K3P (P63/mmc) | DFT-LDA | calculated E_g^dir: 0.389 eV
ScCrB2O6 (R-3) | DFT (r2SCAN) | magnetic moment: 0.3 μ_B/atom
Rb2YTe2F (Cmmm) | DFT (PBE) | orientationally averaged effective hole mass (harmonic average): 0.551 mₑ
Sc3BiO6 (R3), under uniaxial strain of +1% in the [0001] direction | DFT (PBEsol) | average strain perpendicular to the loading direction: -0.242 %
VCoSi (F-43m) | revPBE | electron effective mass m*: 0.36 mₑ
HfZrGe2O8 (Amm2) | DFT (PBEsol) | density: 7.157 g cm⁻³ | mean nearest-neighbour distance: 1.945 angstrom | a-axis length: 3.442 angstrom | cell parameter along the b axis: 6.829 angstrom | unit cell dimension c: 10.72 angstrom | mean distance between the germanium site and the 4 closest atoms: 1.917 angstrom
LaAu3GaAl (P2/m) | RPBE | density of states within about 0.2 eV of the Fermi energy: 0.452 states/eV per atom
AlN (F-43m) | PET-OMAD-S+D3(BJ) (machine-learned potential) | volume: 10 A^3/atom; vs expt.: AlN (P63mc): volume 10.43 Å³/atom (diffraction)
PdZnAl (F-43m) | DFT (PBEsol) | lowest zone-center optical phonon frequency (negative if imaginary): 182.6 cm⁻¹
L21 TaCo2Sn | DFT (r2SCAN) | density of states within about 0.2 eV of the Fermi energy: 0.392 states/eV per atom | ⟨v_F⟩: 3.104 10⁵ m/s | spin polarization near the Fermi level: 32.98 % | maximum atom-resolved spin moment: 1.458 Bohr magnetons
CuPt-type InGaP2 | DFT-LDA | volume: 22 A^3/atom
HfWTi2O8 (Pm) | DFT (PBEsol) | calculated band gap E_g: 0.0 eV